DFT results

Compound & Space group & System & Theory & Remark & Result & experiment \\
\hline
InAl2N3 & P3m1 & +3% uniaxial strain along [11-20] & DFT (PBE) & without LO-TO splitting & highest phonon wavenumber at q = 0 (without LO–TO splitting) 755 cm-1 & - \\
PbSc2B2O7 & #155 & -1% [0001] uniaxial strain & r2SCAN meta-GGA & - & computed Eg 4.6 eV & - \\
Al2Cu & #123 & - & DFT (PBEsol) & - & volumetric mass density 4.082 g/cm3; mean nearest-neighbour distance 2.495 Å; lattice parameter a 4.088 Å; c-axis length 2.861 Å; closest interatomic contact involving copper 2.495 Å & Al2Cu (θ, tetragonal, I4/mcm): density 4.34 g/cm³ \\
Pt7NiGe3Si5 & #6 & - & MACE-MPA-0 (machine-learned potential) & - & Hill-averaged shear modulus GH 58.72 GPa; polycrystalline Young's modulus (Hill) 158.0 GPa; Poisson's ratio (Hill) 0.345; isotropic aggregate VP 4.556 km/s; transverse wave speed cT in a polycrystalline solid 2.215 km/s; Debye temperature from elastic wave velocities 297.4 K & - \\
21R-SiC & R3m & +1.6% biaxial strain in the (0001) plane & DFT (PBE) & - & lattice parameter a 3.145 Å; c-axis length 52.98 Å; volumetric mass density 3.082 g/cm3; mean nearest-neighbour distance 1.902 Å; shortest Si–X distance (X in the first shell) 1.900 Å; longest Si–neighbour distance in the first coordination sphere 1.920 Å & unstrained SiC (21R, R3m): a = 3.073, c = 52.78 Å (300 K); unstrained SiC (phase not stated): density 3.21 g/cm³ (platelets) \\
GeSi2N4 & #11 & uniaxial strain ∥ [001]: +2.4%, transverse dimensions constant & PBE0@PBE & - & computed min. direct gap 5.497 eV & - \\
cubic STO & - & - & PET-MAD-S 1.6 (machine-learned potential) & - & Hill-averaged shear modulus GH 115.0 GPa; polycrystalline Young's modulus (Hill) 283.4 GPa; elastic stiffness c11 332.4 GPa; elastic stiffness c12 98.22 GPa; elastic stiffness c44 113.6 GPa; Poisson's ratio (Hill) 0.232 & shear modulus 116.78 GPa (perovskite, 298 K, Hill average of single-crystal elastic constants, ultrasonic pulse), Young's modulus 285 GPa, C11 318 GPa (cubic, single crystal, 298 K), C12 102.7 GPa (cubic, single crystal, 298 K), C44 123.6 GPa (single crystal, 293 K, ultrasonic), Poisson's ratio 0.226 (perovskite, 298 K, Hill average of single-crystal elastic constants, ultrasonic pulse) \\
ordered Sn0.5Ge0.5Se0.5Te0.5 & - & 2D sheet, +1.6% in-plane uniaxial strain perpendicular to the shortest lattice vector, other dimensions fixed & DFT (PBE) & doubtful & electron affinity χ 3.2 eV & - \\